Simulation summary

Compound, Symmetry, System, Method, Remark, Result, experimental value
tetragonal ScHf4N5 (scandium hafnium nitride), "I4/m, #87", "(0 0 1) slab, 9.0 Å thick layer", DFT (PBE), -, work function Φ 2.15 eV, -
hexagonal MoGe (molybdenum germanide), "P6/mmm, #191", "(10-10) slab, 10.9 Å thick layer", DFT (PBEsol), -, density of states within about 0.2 eV of the Fermi energy 0.594 states/eV per atom, -
monoclinic Bi3 Sb1 Se3 Te3, "Pm, #6", "atomically thin sheet, 2L", r²SCAN+D3(BJ), -, calculated smallest valence-to-conduction band gap at the same k-point 0.734 eV, -
orthorhombic W-Mo compound W5Mo2, "Fmmm, #69", -, r2SCAN meta-GGA, -, volume 15.8 Å3/atom, -
monoclinic Al1 As3 Ga5 N1 P2, "Cm, #8", -, DFT-LDA, -, ΔH_mix relative to Ga6NP2As3 (Cm) and Al6NP2As3 (Cm) -30.58 meV per atom, -
diamond-cubic Ge, Fd-3m, "(110) surface, 6.1 Å film, hydrogen-capped", AM05, -, ionization potential 4.50 eV, -
monoclinic InS (indium monosulfide), "C2/m, #12", "atomically thin sheet, 5L", DFT-LDA, -, calculated smallest valence-to-conduction band gap at the same k-point 1.223 eV, "bulk InS (Pnnm): smallest direct gap 2.45 eV (single crystal, 290 K, electroreflectance)"
naquite (iron monosilicide), -, "(0 0 1) slab, 8.8 Å thick layer", DFT (PBE), doubtful: it includes the strain energy of another functional's geometry, surface energy σ 2.38 J/m², -
Ga2S2Te, I41md, "(100) surface, 7.2 Å film", DFT (PBE), -, ionization potential 5.28 eV, -
hexagonal Cl2 I1 Tl3, "P-6m2, #187", -, DFT-LDA, -, directionally averaged hole effective mass (harmonic mean) 0.397 m₀, -
monoclinic Cd1 Ge1 H2 O4, "Pm, #6", "neutral H vacancy (VH) (site 2 of 2), vs. pure elements, 32 atoms/cell", vdW-DF-cx, doubtful: it includes the strain energy of another functional's geometry, E_form 2.57 eV, -
Ba4HfZrPb2O12, I4/mmm, -, SevenNet-l3i5 (machine-learned potential), -, polycrystalline shear modulus in the Voigt-Reuss-Hill approximation 75.08 GPa; polycrystalline Young's modulus (Hill) 188.0 GPa; ω_max(Γ) of the simulation cell 730.0 cm^-1, -